With r²SCAN, we obtain for Mg2Si [Fm-3m] (no spin) an energy of formation of -0.20 eV per atom. Experimentally, Mg2Si (Fm-3m) has a formation enthalpy of -67 kJ/mol. Calculations on a (210)-oriented surface of ordered Mg0.5Zn0.5S [Pna21] with r²SCAN yield a surface energy of 0.56 J/m². With r²SCAN, we obtain for the (10-12) surface of Mg2ZnP2 [P3m1] a surface energy of 0.73 J/m². Calculations on GaAl2N3 [Cm] with HSE yield a complexity factor of the electrons in HSE06 of 1, an electron mass in HSE06, in the lightest direction of 0.28 mₑ, an electron mass in HSE06, in the heaviest direction of 0.29 mₑ, a least vertical distance from the electrons' band to the next, near its edge, in HSE06 of 1.66 eV, an assured complexity factor of the electrons in HSE06 of 1 and an assured density-of-states mass of the electrons in HSE06 of 0.28 mₑ. Calculations on a (100)-oriented surface of Al2SrTe4 [P4/nbm] with r2SCAN+rVV10 yield a surface energy of 0.32 J/m². Calculations on β-beryllia with r2SCAN+rVV10 yield a volume of 7.1 Å³ per atom. In experiments on it, the volume is 6.97 Å³/atom (diffraction). With r²SCAN, we obtain for pyrochlore lanthanum hafnium oxide a depth of the self-trapped hole's level of 1.78 eV and a hole self-trapping energy of 0.589 eV. Calculations on a (123)-oriented surface of Au6Cu5 [Immm] with RPBE yield a work function of 4.76 eV.